{"formula": "SrHCl", "sg": "P4/nmm", "experiment": "volume 19.50 Å³/atom (diffraction)", "xc": "WC", "cell volume per atom [Å3/atom]": 19.0}
{"formula": "tetragonal Cs2SnBrCl5", "sg": "I4mm", "xc": "PET-OMat-S (machine-learned potential)", "cell volume per atom [Å3/atom]": 35.5}
{"formula": "monoclinic NaAgLi2H8N4", "sg": "C2", "xc": "DFT-PBEsol", "cell volume per atom [Å3/atom]": 9.6}
{"formula": "monoclinic ZrHf5C3N3", "sg": "Cm", "xc": "DFT-PBE", "cell volume per atom [Å3/atom]": 12.2}
{"formula": "orthorhombic Y-Hf-Co-Ni compound YHfCoNi", "sg": "Pmc2_1", "xc": "PET-MAD-S 1.6 (machine-learned potential)", "cell volume per atom [Å3/atom]": 17.6}
{"formula": "monoclinic Hg5ZnSe3Te3", "sg": "Cm", "xc": "DFT-r2SCAN", "cell volume per atom [Å3/atom]": 31.4}
{"formula": "tetragonal Ge2SiN4", "sg": "I-42d", "xc": "DFT-PBE", "cell volume per atom [Å3/atom]": 11.1}
{"formula": "monoclinic ordered Na2NiAl0.5Ga0.5F7", "sg": "C2/m", "xc": "DFT-PBEsol", "remark": "not the ground state", "cell volume per atom [Å3/atom]": 12.0}
{"formula": "tetragonal DyMn2Si2 (dysprosium manganese silicide)", "sg": "I4/mmm", "xc": "DFT-PBEsol", "cell volume per atom [Å3/atom]": 15.0}
{"formula": "trigonal Ga3Al3As5N", "sg": "P31m", "xc": "PET-OMAD-S (machine-learned potential)", "cell volume per atom [Å3/atom]": 20.1}
{"formula": "trigonal GeSiCSn", "sg": "P3m1", "xc": "PET-OMat-S (machine-learned potential)", "cell volume per atom [Å3/atom]": 19.0}
{"formula": "tetragonal LaTe (lanthanum telluride)", "sg": "I4/mmm", "experiment": "LaTe (Fm-3m): volume 33.11 Å³/atom (diffraction)", "xc": "DFT-PBE", "cell volume per atom [Å3/atom]": 34.4}
{"formula": "Cd4SeS2Te", "sg": "Pm", "xc": "DFT-PBE", "cell volume per atom [Å3/atom]": 29.3}
{"formula": "rhombohedral MgIn2N2 (magnesium indium nitride)", "sg": "R-3m", "xc": "SevenNet-l3i5 (machine-learned potential)", "cell volume per atom [Å3/atom]": 14.9}
{"formula": "tetragonal NbN (niobium nitride)", "sg": "I4_1md", "experiment": "NbN (Fm-3m): volume 10.47 Å³/atom (diffraction)", "xc": "DFT-PBE", "cell volume per atom [Å3/atom]": 11.0}
{"formula": "orthorhombic Th-Al-Pt compound Th2Al5Pt", "sg": "Amm2", "xc": "MACE-MPA-0 (machine-learned potential)", "cell volume per atom [Å3/atom]": 20.9}
{"formula": "Cs2Pb2Cl3Br3", "sg": "Pmmm", "xc": "DFT-PBEsol", "cell volume per atom [Å3/atom]": 38.0}
{"formula": "orthorhombic ordered Hf0.5Ti0.5O2", "sg": "Pmma", "xc": "DFT-PBEsol", "cell volume per atom [Å3/atom]": 12.6}
{"formula": "orthorhombic HfO2 (hafnium oxide)", "sg": "Pbca", "experiment": "volume 11.04 Å³/atom (diffraction)", "xc": "PET-MAD-S 1.6 (machine-learned potential)", "cell volume per atom [Å3/atom]": 11.6}
{"formula": "4H-Ge", "sg": "P63/mmc", "experiment": "Ge (Fd-3m): volume 22.64 Å³/atom (298 K, diffraction)", "xc": "DFT-PBE", "cell volume per atom [Å3/atom]": 23.9}
{"formula": "monoclinic Ga2GeSiO7", "sg": "Cm", "xc": "PBE+D3(BJ)", "cell volume per atom [Å3/atom]": 11.3}
{"formula": "CaY2TeSe3", "sg": "Pm", "xc": "DFT-PBEsol", "cell volume per atom [Å3/atom]": 29.0}
{"formula": "monoclinic Cd2Hg3ZnTe6 (cadmium mercury zinc telluride)", "sg": "Cm", "xc": "DFT (LDA)", "cell volume per atom [Å3/atom]": 32.3}
{"formula": "tetragonal Ni-Cu-Al compound NiCuAl2", "sg": "P4/mmm", "xc": "DFT-PBE", "cell volume per atom [Å3/atom]": 12.7}
{"formula": "orthorhombic YIn2N3 (yttrium indium nitride)", "sg": "Immm", "xc": "rev-vdW-DF2", "cell volume per atom [Å3/atom]": 13.6}
{"formula": "K2ICl", "sg": "P4/mmm", "xc": "PET-OMat-S (machine-learned potential)", "cell volume per atom [Å3/atom]": 40.3}
{"formula": "rhombohedral Al4C3", "experiment": "volume 11.42 Å³/atom (diffraction)", "xc": "DFT-PBEsol", "cell volume per atom [Å3/atom]": 11.5}
{"formula": "cubic BaZrO3", "experiment": "volume 14.73 Å³/atom (diffraction)", "xc": "MACE-MPA-0 (machine-learned potential)", "cell volume per atom [Å3/atom]": 15.4}
{"formula": "MoWS4", "sg": "C2/m", "xc": "PBE+D3(BJ)", "cell volume per atom [Å3/atom]": 17.3}
{"formula": "monoclinic Hf6Al2CN", "sg": "C2/m", "xc": "DFT-r2SCAN", "cell volume per atom [Å3/atom]": 17.0}
{"formula": "cubic NbC", "experiment": "volume 11.16 Å³/atom (diffraction)", "xc": "DFT-PBEsol", "cell volume per atom [Å3/atom]": 11.0}
{"formula": "orthorhombic MnNiTiO4 (manganese nickel titanium oxide)", "sg": "Imma", "xc": "DFT-PBEsol", "remark": "not the ground state", "cell volume per atom [Å3/atom]": 10.6}